compound  space group  system  measured  theory  remark  atomic volume [Å³/atom]
HfZrCr4  P-3m1  -  -  HSE06 hybrid DFT  -  14.6
AuPbBi  P3m1  +1% biaxial strain parallel to (0001)  -  DFT (PBEsol)  -  28.3
MgAuCl3  R-3  -  -  HSE06 hybrid DFT  -  24.7
GaBN2  P-6m2  under 3 GPa pressure  -  PET-MAD-S 1.6+D3(BJ) (machine-learned potential)  -  11.4
LaYAl2O6  Imm2  -  -  r2SCAN+rVV10  -  10.5
TaRu2CrN4  R3m  -  -  DFT (PBEsol)  -  9.7
C8H8OSe2  P-1  at 1 GPa  -  HSE06+D3  -  10.3
Au2Cu3NiIn2  Amm2  -  -  DFT (PBEsol)  -  15.0
C6H8Cl6Cu2N4  P-1  -2.4% biaxial strain in the (001) plane  unstrained C6H8Cl6Cu2N4 (P-1): volume = 13.16 Å³/atom (293 K, diffraction)  r2SCAN+D3(BJ)  not the ground state  12.4
MgCd5S3Te3  P3m1  -  -  MS2  -  29.6
TiPd2Cu4  C2/m  -  -  PET-MAD-S 1.6 (machine-learned potential)  -  13.1
LuCoF5  C2/c  -  -  DFT (PBEsol)  -  14.0
RhNi7  Fm-3m  -1.6% biaxial strain parallel to (001)  -  PET-OMat-S (machine-learned potential)  -  11.1
CaLa2O4  Fd-3m  -  -  r2SCAN-L  -  18.5
W2IrRh3Al2  Cmmm  -  -  DFT (PBEsol)  -  13.8
Re3Si  Pm-3n  -  -  WC  -  14.2
In3AlP2As2  Cm  -  -  DFT (PBEsol)  -  25.4
NiSiP2  P-4m2  ordered C222 structure  -  DFT (PBEsol)  -  16.5
PtCo3Ni  R3m  +1.5% axial strain in the [010] direction  -  EAM (force field)  -  11.9
Ba5SrTi4O14  Amm2  -0.5% axial strain in the [001] direction  -  r2SCAN meta-GGA  -  14.0
NbWPtCu  Pmm2  under 16 GPa pressure  -  DFT (PBEsol)  -  14.0
VMnFeMg  P42/mmc  -  -  r2SCAN+rVV10  doubtful  14.7
Co6Sn5Al  Cmmm  moments aligned ferromagnetically  -  r2SCAN meta-GGA  -  14.6
C12H4I4O2S4  P-1  under 3 GPa pressure  C12H4I4O2S4 (P-1) at ambient pressure: volume = 17.76 Å³/atom (300 K, diffraction)  r2SCAN+D3(BJ)  -  14.7
Pb6SSe4Te  P3m1  -2.4% biaxial strain in the (0001) plane  -  r2SCAN meta-GGA  -  29.1
Ag3TlGa2S6  I-4  -  -  HSEsol  -  22.2
TaSn2S3Te2Se  Cm  -  -  rev-vdW-DF2  -  26.3
SiC  P-4m2  -0.5% biaxial strain in the (001) plane  unstrained SiC (24-layer polytype, R3m): volume = 10.37 Å³/atom (diffraction)  DFT (PBEsol)  -  10.4
BSeS  P-1  -  -  HSE06+D3  -  24.6
CH3N3O2S  P-1  +3% axial strain in the [001] direction  unstrained CH3N3O2S (P-1): volume = 11.45 Å³/atom (120 K, diffraction)  PET-OMAD-S+D3(BJ) (machine-learned potential)  -  11.1
Ti5MoCo4  P4/mmm  -  -  EAM (force field)  -  14.7
BaSCl  C2/m  -  -  DFT (PBEsol)  -  28.2